crystal & space group & system & measured & theory & remark & result \\
\hline
BiSeBr (bismuth selenobromide) & R3m & - & - & r2SCAN+D3(BJ) & - & formation energy per atom -0.7 eV/atom \\
ZnCd2O3 & Cc & at 2.5 GPa & - & r2SCAN50 & - & calculated minimum direct energy gap 4.400 eV \\
Ru2LaSi2N & I4/mmm & +3% uniaxial strain along [110] & - & r²SCAN & - & average transverse strain -0.872 % \\
CuAuBa & P-6m2 & - & - & r²SCAN & - & cell volume per atom 26 Å³ per atom \\
Mg5OSe4 & I-4m2 & - & - & HSE & - & formation energy per atom -1.6 eV/atom \\
CoRuHfP2 & I-4m2 & - & - & PBEsol+DMFT & - & maximum long-time d-shell magnetic moment in the paramagnetic phase 0.144 μ_B; largest equal-time local magnetic moment of any d shell 1.411 μ_B; mass enhancement m*/m 1.181 \\
Ag2SiS3 & C2/c & - & - & PET-OMat-S (machine-learned potential) & - & formation energy per atom -0.3 eV/atom \\
LiZrRuP & F-43m & - & - & r²SCAN & - & formation energy per atom -0.7 eV/atom \\
NaFe2BiO6 & R3 & - & - & OFR2 & doubtful: it includes the strain energy of another functional's geometry & formation energy per atom -1.4 eV/atom \\
Al4Ga3Ca & P4/mmm & - & - & HSE & - & calculated VBM–CBM gap 0.0 eV \\
rhombohedral tungsten disulfide & - & at 3 GPa & WS2 (3R, R3m) at ambient pressure: smallest direct gap = 2.06 eV (77 K, A exciton transition energy, exciton binding not added) & r2SCAN+D3(BJ) & - & calculated minimum direct energy gap 2.051 eV \\
TiHfPb2Se6 & P-1 & - & - & GGA-PBEsol & - & incompressibility 32 GPa \\
BaHfF6 (barium hexafluorohafnate) & R-3m & - & - & LDA (VWN) & - & m_e* 0.70 m0 \\
Au2KCs3P2 & Pm & on the lattice of Cs3KAg2P2 & - & DSH+SOC & - & calculated VBM–CBM gap 1.7 eV \\
InAl2Co6Zr3 & Immm & - & - & HSE & - & DOS within ~0.4 eV of E_F 0.399 states/eV per atom; electron spin polarization in an energy window around E_F -30.72 %; maximum spin magnetic moment on a single atom 1.848 μ_B \\
TiSi2C3 & I-4m2 & -0.75% uniaxial strain along [001] & - & LDA & - & cell volume per atom 11 Å³ per atom \\
rock-salt indium arsenide & Fm-3m & +2% biaxial strain in the (001) plane & unstrained InAs (phase not stated): band gap = 0.36 eV (300 K, thermal band gap) & vdW-DF3-opt2 & - & calculated VBM–CBM gap 0.0 eV \\
PtZrSe2Te2 & P3m1 & +0.75% uniaxial strain along [11-20] & - & TASK & - & DOS within ~0.2 eV of E_F 0.109 states/eV per atom \\
ZrPd3 & I4/mmm & on the lattice of TaPd3 & - & HSE & - & calculated VBM–CBM gap 0.0 eV \\
RuBe2H6 & Fm-3m & - & - & BLYP & doubtful & m_e* 0.76 m0 \\
GaZnTiCa & F-43m & - & - & r²SCAN & - & formation energy per atom -0.2 eV/atom \\
Heusler InCu2Sc & Fm-3m & +2% biaxial strain in the (001) plane & - & r²SCAN & - & mass density 7.274 g cm⁻³; mean nearest-neighbour distance 2.772 Å; minimum first-shell distance around In 2.772 Å; longest In–X distance (X = first-shell neighbor) 2.772 Å; ε_⊥ (normal to the (001) plane) -2.203 % \\
VWS3Se & P3m1 & on the lattice of TaWS3Se & - & LDA & - & magnetic moment 0.1 μB per atom \\
InCoPt2 & P4/mmm & - & - & GGA-PBEsol & - & incompressibility 206 GPa \\
Co2TaB2 & I4/mmm & - & - & TASK & - & DOS within ~0.2 eV of E_F 0.470 states/eV per atom \\
MgBeGe2As4 & I-4 & on the lattice of MgBeSi2As4 & - & GGA-PBEsol & without LO-TO splitting & top zone-centre optical mode 517 cm^-1 \\
Heusler AlNi2Ta & - & -0.5% biaxial strain in the (001) plane & - & r2SCAN+rVV10 & - & cell volume per atom 13 Å³ per atom \\
Cd5OSe4 & I-4m2 & - & - & r²SCAN & - & hole eff. mass (directional harmonic avg.) 0.240 m0 \\
GaCuPdMg & F-43m & - & - & LDA & without LO-TO splitting & top zone-centre optical mode 298 cm^-1 \\
LaNbO4 & I41/a & +3% uniaxial strain along [001], other dimensions held & unstrained LaNbO4 (monoclinic fergusonite, C2/c): band gap = 4.35 eV (powder, UV-vis diffuse reflectance) & HISS+SOC & - & calculated minimum direct energy gap 6.668 eV \\
Zn4Cd3Se7 & R3m & - & - & GGA-PBEsol & - & cell volume per atom 25 Å³ per atom \\
ZnCu2GeTeSe3 & Cm & - & - & PET-OMat-S+D3(BJ) (machine-learned potential) & - & lowest q = 0 optical phonon frequency ν_opt (minus sign if imaginary) 48.79 cm^-1 \\